DFT results

compound, space group, system, theory, remark, result, experimental value
CdZn6Se3Te4, R3m, +2% biaxial strain in the (0001) plane, r²SCAN, -, cell parameter a 4.313 Å; length of lattice vector c 71.99 Å; mass density 5.379 g/cm³; mean NN distance 2.564 Å; min. Te–1NN distance 2.631 Å; maximum first-shell Te–neighbour separation r_max 2.807 Å, -
La2Sc2InN5, C2/m, -, DFT-LDA, doubtful: the gap is so narrow that the bands may be inverted, electron effective mass 0.32 m_e, -
lithium cobaltate (LiCoO2), P4/mmm, -, GGA-PBE, -, formation energy -1.3 eV/atom, "LiCoO2 (R-3m): formation enthalpy -1.757 eV/atom (powder, 298 K, high-temperature oxide melt drop solution calorimetry)"
GeSi2, C2/m, +1.5% biaxial strain in the (001) plane, Tersoff (force field), -, strain energy per atom 4.888 meV/atom; average in-plane stress (tensile positive) 2.463 GPa, -
sodium iron trifluoride (NaFeF3), Cmcm, spins alternating (110) planes, GGA-PBE, -, average volume per atom 12 Å^3/atom, "NaFeF3 (Cmcm): volume 11.95 Å³/atom (300 K, diffraction)"
HfTiB2, P21/m, -1% biaxial strain in the (001) plane, AM05, -, density of states N(E) averaged over approximately E_F ± 0.2 eV 0.500 states/eV per atom, -
WSSe, P-3m1, P-3m1 order with 15% unlike pairs, optB88-vdW, doubtful: it includes the strain energy of another functional's geometry, formation energy -0.8 eV/atom, -
Sb4SeTe5, P1, -1% biaxial strain in the (010) plane, DFT-LDA, -, average volume per atom 30 Å^3/atom, -